First-principles data

crystal & space group & system & functional & result & measured \\
\hline
YKS2 & R-3m & on the lattice of KBiS2 & DFT (r2SCAN) & calculated band gap E_g 2.88 eV & YKS2 (R-3m): band gap = 4.01 eV (doped, band edge in photoluminescence excitation) \\
ordered GeSe0.8Te0.2 & C2/m & at 2 GPa & DFT (r2SCAN) & average volume per atom 22.3 Å³/atom & - \\